We ran r2SCAN+D3(BJ) on iridium replacing gallium (Ir$_\text{Ga}$) (site 2 of 2) in 3R-gallium monoselenide (site fraction 1/14) and found that its computed widest gap near the Fermi level is 0.633 eV and its computed gap between filled and empty levels is 0.633 eV. As measured, undoped GaSe (R3m) has a band gap of 2.0 eV.

When a (0 1 0)-oriented surface of PtPd$_5$ (#12) (8.2 Å thick film) is calculated with PBEsol, the surface energy is 2.0 J/m2.